Computed values

[MACE-MPA-0 (machine-learned potential)] In2GaAl2P5 in Cm: bulk modulus = 83 GPa
[DFT-PBEsol] L11 CoPt, [0001] axis strained by -4.5%, remaining dimensions unchanged: net magnetic moment = 1.03 μB per atom [experimental value: unstrained CoPt (P4/mmm): saturation moment per atom = 1.2 μB (magnetization)]
[DFT-PBEsol] cubic perovskite BaTiO3, biaxially strained by -2% in the (001) plane: calculated smallest direct gap = 1.831 eV [experimental value: unstrained BaTiO3 (Pm-3m): band gap = 3.41 eV (thermal gap from high-temperature equilibrium conductivity (above 600 C), conductivity minimum vs PO2)]
[SevenNet-l3i5 (machine-learned potential)] rhombohedral Ga3 In2 P5 in #160: elastic constant C44 = 31.01 GPa
[DFT-r2SCAN] rhombohedral Cd1 Mg1 Se2 in #160, +1% (10-10) biaxial strain, out-of-plane dimension fixed: static dielectric constant = 8.3
[MACE-MPA-0 (machine-learned potential)] rhombohedral Al2 Ba1 O6 Ti1 in #155 (remark: without LO-TO splitting): highest zone-center phonon frequency = 769 cm⁻¹
[DFT-r2SCAN] bismite (Bi2O3), +3% (010) biaxial strain, out-of-plane dimension fixed: mean distance to the nearest neighbour = 2.152 Å, shortest distance from O to its first shell of neighbours = 2.131 Å, longest distance from O to its first shell of neighbours = 2.733 Å
[HSE06@PBE] rhombohedral Al1 Ga1 O3 in #155, biaxially strained by +1% in the (0001) plane: calculated band gap = 5.62 eV [experimental value: Al1 Ga1 O3 (alloy, R-3c): band gap = 6.45 eV (film, XPS energy-loss onset)]
[RPBE] RbLiSr2Cl6 in P4/mmm, at 3 GPa (remark: doubtful): hole mass (harmonic mean over directions) = 2.815 m_e
[DFT-PBE] Ti3Pd5 in P4/mmm: volume = 15.7 Å³ per atom
[DFT-PBEsol] cubic Bi1 Br6 Cs2 Li1 in #225, [111] axis strained uniaxially by +1% (remark: without LO-TO splitting): highest zone-center phonon frequency = 206 cm⁻¹
[DFT-PBEsol] monoclinic Mn1 Ni3 O4 in #10, biaxially strained by -1% in the (001) plane: volume = 9.0 Å³ per atom
[optB88-vdW] trigonal Mo1 S1 Se7 W3 in #156: mean electron effective mass = 0.55 electron masses
[DFT-PBE] tetragonal B2 C2 Y1 in #127: volume = 10.2 Å³ per atom
[PET-OMat-S (machine-learned potential)] rhombohedral Mo1 O12 Te3 in #148, biaxially strained by -0.5% in the (0001) plane: energy relative to the unstrained cell = 0.374 meV/atom, mean in-plane stress, positive in tension = -0.991 GPa
[DFT-PBEsol] orthorhombic Al2 As1 In2 Sb3 in #25: mean electron effective mass = 0.04 electron masses
[DFT (LDA)] TaRuO4 in P21/c, +3.6% uniaxial strain along [001]: largest spin moment on one atom = 0.006 μB
[optB88-vdW] Co3Au in Pm-3m, +1.5% uniaxial strain along [111]: density of states within about 0.2 eV of the Fermi level = 1.047 states/eV per atom, mean Fermi velocity = 3.420 10⁵ m/s, spin polarisation near the Fermi level = -73.74 %, largest spin moment on one atom = 1.642 μB
[DFT-PBEsol] wurtzite GaN in P63mc, -1% uniaxial strain along [0001]: mean transverse strain = 0.198 %
[PET-OMAD-S (machine-learned potential)] rhombohedral Al1 Cd1 Hg4 Sr2 in #166: shear modulus (Hill average) = 6.80 GPa, Young's modulus (Hill average) = 19.38 GPa, elastic constant C11 = 51.74 GPa, elastic constant C12 = 38.47 GPa, elastic constant C13 = 37.11 GPa, elastic constant C33 = 56.78 GPa
[DFT-r2SCAN] trigonal Hf4 S5 Se1 Te2 in #156, at p = 2 GPa: density of states within about 0.4 eV of the Fermi level = 0.345 states/eV per atom
[DFT-PBE] orthorhombic Mo1 O4 Sn1 in #65, sheared by +1.2% between the [010] and [100] axes: density of states within about 0.4 eV of the Fermi level = 0.406 states/eV per atom, largest spin moment on one atom = 1.469 μB, energy relative to the unstrained cell = 0.213 meV/atom, shear stress = 0.471 GPa
[DFT-PBEsol] rhombohedral O3 Sc2 in #167, at p = 4 GPa: mean electron effective mass = 1.61 electron masses
[DFT-PBE] zinc-blende GaAs in F-43m, +4.5% uniaxial strain along [110]: lowest optical phonon at the zone centre (negative if imaginary) = 233.6 cm⁻¹